[r2SCAN+rVV10] Ti3S2Se3Te (space group P3m1, trigonal), shear strain of +5.4% between the [11-20] and [1-100] directions (remark: without LO-TO splitting): highest phonon wavenumber at q = 0 (without LO–TO splitting) = 358 cm^-1
[GGA-PBEsol] yttrium aluminum fluoride YAlF6 (space group Fm-3m, cubic) (remark: without LO-TO splitting): highest phonon wavenumber at q = 0 (without LO–TO splitting) = 646 cm^-1
[r²SCAN] tin silicide Sn3Si11 (space group I-4m2, tetragonal) (remark: without LO-TO splitting): highest phonon wavenumber at q = 0 (without LO–TO splitting) = 480 cm^-1
[HSE] barium strontium arsenide Ba2SrAs2 (space group P-3m1, trigonal) (remark: without LO-TO splitting): highest phonon wavenumber at q = 0 (without LO–TO splitting) = 143 cm^-1
[GGA-PBEsol] zirconium titanium tungsten silicide ZrTiWSi6 (space group P2, monoclinic) (remark: without LO-TO splitting): highest phonon wavenumber at q = 0 (without LO–TO splitting) = 411 cm^-1
[GGA-PBEsol] Ta2SrS5O (space group Cm, monoclinic), +2% [001] uniaxial strain, lateral dimensions fixed (remark: without LO-TO splitting): highest phonon wavenumber at q = 0 (without LO–TO splitting) = 549 cm^-1
[MACE-MPA-0 (machine-learned potential)] Ni2AuGa (space group Fm-3m) (remark: without LO-TO splitting): highest phonon wavenumber at q = 0 (without LO–TO splitting) = 184 cm^-1
[r²SCAN] lanthanum nickel silicide LaNi2Si (space group R-3m, rhombohedral) (remark: without LO-TO splitting): highest phonon wavenumber at q = 0 (without LO–TO splitting) = 371 cm^-1
[r²SCAN] bronze-phase TiO2, +1.5% [001] uniaxial strain, lateral dimensions fixed (remark: without LO-TO splitting): highest phonon wavenumber at q = 0 (without LO–TO splitting) = 830 cm^-1 [experimental value: TiO2 (C2/m): highest zone-centre phonon = 857 cm⁻¹ (nanostructure, Raman spectroscopy)]
[r²SCAN] palladium selenide Pd3Se2 (space group R32, rhombohedral), at 2.5 gigapascals (remark: without LO-TO splitting): highest phonon wavenumber at q = 0 (without LO–TO splitting) = 223 cm^-1
[MACE-MPA-0 (machine-learned potential)] platinum nickel oxide PtNi3O6 (space group R3, rhombohedral) (remark: without LO-TO splitting): highest phonon wavenumber at q = 0 (without LO–TO splitting) = 561 cm^-1
[DFT-LDA] ZnSrAsH (space group P3m1, trigonal) (remark: without LO-TO splitting): highest phonon wavenumber at q = 0 (without LO–TO splitting) = 1223 cm^-1
[PET-OMat-S (machine-learned potential)] CsRbK2ZnP2 (space group R3m) (remark: without LO-TO splitting): highest phonon wavenumber at q = 0 (without LO–TO splitting) = 398 cm^-1
[r²SCAN] GaSbTeO6 (space group P312, trigonal) (remark: without LO-TO splitting): highest phonon wavenumber at q = 0 (without LO–TO splitting) = 669 cm^-1
[r²SCAN] ordered Mg0.5Hg0.5S (space group Cm, monoclinic) (remark: without LO-TO splitting): highest phonon wavenumber at q = 0 (without LO–TO splitting) = 348 cm^-1
[r²SCAN] 6H-SiC (space group P63mc, hexagonal) (remark: without LO-TO splitting): highest phonon wavenumber at q = 0 (without LO–TO splitting) = 955 cm^-1 [experimental value: SiC (3-layer polytype, F-43m): highest zone-centre phonon = 795 cm⁻¹ (Raman)]